First-principles data

Crystal & Space group & System & Theory & Remark & Result & observed \\
\hline
ZrHfAl₄C₅ & R3m & tin-for-aluminum substitution (Sn_Al) (site 1 of 4), 1/12 substitution & PET-OMat-S (machine-learned potential) & - & substitution energy 2.13 eV & - \\
tellurantimony (antimony telluride) & - & - & PBE+D3(BJ) & - & volume 31.5 Å³/atom & volume = 31.97 Å³/atom (302 K, diffraction) \\
cubic zinc sulfide(110) slab & - & 7.7 Å thick & HSE06@PBE & - & electron affinity 3.26 eV & electron affinity = 3.8 eV ((110) face, photoemission ionisation energy minus band gap) \\
Tl & Im-3m & (111) surface, 5.7 Å film & PBEsol & doubtful: it includes the strain energy of another functional's geometry & surface energy 0.41 J/m2 & Tl (phase not stated): mean surface energy = 0.56 J/m² (553 K) \\
C15 V₂Zr & - & neutral zirconium vacancy (Vac_Zr), Zr-rich environment, 24 atoms per supercell & PBE & doubtful: it includes the strain energy of another functional's geometry & defect formation energy 3.55 eV & - \\
fcc cobalt(001) slab & - & 19.1 Å thick & r2SCAN & - & work function 4.39 eV & Co (fcc, Fm-3m): work function = 5 eV \\
layered lithium cobalt oxide(112̄0) slab & - & 4.2 Å thick & PBEsol & - & work function 4.39 eV & LiCoO2 (R-3m): work function = 4.36 eV (p-type) \\
Pb₂RbI₅ & I4/mcm & selenium-for-iodine substitution (Se_I) (4-fold site), x_Se = 10% & LDA & - & net spin moment of the cell 0.999 μB; largest spin moment on one atom 0.734 μB & - \\
rhombohedral germanium selenide(112̄0) slab & - & 3.9 Å thick & MACE-MPA-0 (machine-learned potential) & - & surface energy 0.12 J/m2 & - \\
Fe₆Mn & C2/m & - & PBEsol & doubtful & volume 10.1 Å³/atom & - \\
HgLi & R3̄m & neutral interstitial nitrogen atom (Nᵢ), Li-rich environment, 32 atoms per supercell & PBEsol & - & defect formation energy 0.62 eV & - \\
NiCoFe & C2/m & - & MEAM (force field) & - & volume 11.3 Å³/atom & - \\